First-principles data

rhombohedral LiAgSnF6 (space group R3, rhombohedral) / DFT (r2SCAN) / volumetric mass density: 4.73 g/cm3 / E_hull (compound itself excluded from the hull): 20 meV per atom / cohesive energy of the solid: 3.95 eV per atom
hexagonal Pa2O5 (space group P63/mmc, hexagonal), NSP calculation / r2SCAN+U / incompressibility: 207 GPa
monoclinic Cs2Hg5Br2Cl10 (space group C2/m, monoclinic) / r2SCAN+rVV10 / formation enthalpy: -1.14 eV per atom
Zr3Ti2Sb3S (space group P63/mcm), pair: Ti Zr / PET-MAD, in a cluster expansion on structures that the potential relaxed and DFT didn't (remark: or higher) / temperature for complete loss of chemical long-range order from an MLIP cluster expansion (CE): 4000 K
hexagonal RaMn(CO3)F2 (space group P63/m, hexagonal) / DFT (r2SCAN) / volumetric mass density: 5.81 g/cm3 / E_hull (compound itself excluded from the hull): -16 meV per atom / cohesive energy of the solid: 5.46 eV per atom
monoclinic Gd2W3O12 / r2SCAN+U / formation enthalpy: -2.77 eV per atom; vs experimental value: formation enthalpy = -4607 kJ/mol (298 K)
rhombohedral NaSrCl3 (space group R-3, rhombohedral) / hybrid DFT (HSE06) / calculated band-gap energy: 6.69 eV
triclinic Mg2B2O5 / DFT (r2SCAN) / incompressibility: 129 GPa
Rb3ZnP2H (space group Cm) / DFT (r2SCAN) / formation enthalpy: -0.41 eV per atom
tetragonal NaAgO (space group I4/mmm, tetragonal) / DFT (PBE) / net magnetic moment μ: 0.00 μ_B/atom
cubic CaPo (space group F-43m, cubic) / DFT (r2SCAN) / cell volume per atom: 47.6 Å³/atom
KVCl3 (space group P63/mmc) / hybrid DFT (HSE06) / calculated band-gap energy: 4.34 eV
HfTeS (space group P3m1) / DFT (r2SCAN) / cell volume per atom: 28.0 Å³/atom
orthorhombic GdTeS (space group Cmce, orthorhombic) / DFT (PBE) / formation enthalpy: -1.54 eV per atom
monoclinic WRu3Ga2 (space group C2/m, monoclinic) / DFT (r2SCAN) / ratio of the DOS at EF to the average DOS on the emptier side: 0.12 / emptier-side mean DOS ⟨N(E)⟩: 0.53 per eV per atom
rhombohedral Tl2AgI3 (space group R-3, rhombohedral) / DFT (PBE) / net magnetic moment μ: 0.00 μ_B/atom
rhombohedral KGa(CO3)2 (space group R-3, rhombohedral) / DFT (r2SCAN) / cell volume per atom: 11.9 Å³/atom
monoclinic Sr3Lu8ZnO16 (space group Pm, monoclinic) / hybrid DFT (HSE06) / net magnetic moment μ: 0.00 μ_B/atom
CsAg3S2 (space group P-3m1) / DFT (r2SCAN) / r2SCAN-calculated ε_inf: 4.36
orthorhombic NaAl2F7 (space group Cmcm, orthorhombic) / DFT (r2SCAN) / calculated band-gap energy: 7.92 eV
rhombohedral CsIO3 (space group R3m, rhombohedral) / DFT (r2SCAN) / volumetric mass density: 4.96 g/cm3 / E_hull (compound itself excluded from the hull): -102 meV per atom / cohesive energy of the solid: 3.11 eV per atom; vs experimental value: CsIO3 (phase not stated): density = 4.85 g/cm³ (298 K)
monoclinic MnAl2BO6 (space group P21, monoclinic) / r2SCAN+U / incompressibility: 196 GPa
rhombohedral Ba2Ni3Si3P6 (space group R32, rhombohedral) / DFT (r2SCAN) / net magnetic moment μ: 0.00 μ_B/atom
tetragonal PdTeI (space group P42/mmc, tetragonal) / r2SCAN+rVV10 / net magnetic moment μ: 0.00 μ_B/atom
2H-NbSe2 (space group P63/mmc, hexagonal) / vdW-DF-cx / cell volume per atom: 21.6 Å³/atom; vs experimental value: volume = 21.44 Å³/atom (diffraction)
orthorhombic CsO2 (space group Fmmm, orthorhombic) / r2SCAN+U / formation enthalpy: -1.04 eV per atom; vs experimental value: CsO2 (I4/mmm): formation enthalpy = -289.5 kJ/mol (single crystal, 298 K)
tetragonal MnNi2Zn2 (space group P4/m, tetragonal), transition: Curie / r2SCAN linear response, Monte Carlo / Curie temperature from linear-response exchange parameters: 519 K
tetragonal Pd2PtCu (space group P4/nmm, tetragonal) / DFT (r2SCAN) / E_hull (compound itself excluded from the hull): 27 meV per atom / electronic density of states at the Fermi level N(EF): 1.14 per eV per atom
orthorhombic KB3C (space group Pnma, orthorhombic) / DFT (r2SCAN) / volumetric mass density: 2.85 g/cm3 / cohesive energy of the solid: 5.29 eV per atom
RbRu3O5N (space group P21/m) / r2SCAN+rVV10 / formation enthalpy: -1.03 eV per atom
orthorhombic GdCoC2 (space group Amm2, orthorhombic) / DFT (r2SCAN) / volumetric mass density: 8.15 g/cm3 / E_hull (compound itself excluded from the hull): 14 meV per atom / cohesive energy of the solid: 6.33 eV per atom / electronic density of states at the Fermi level N(EF): 0.32 per eV per atom
BaHgCrF4 (space group Cccm) / r2SCAN+U / cell volume per atom: 20.1 Å³/atom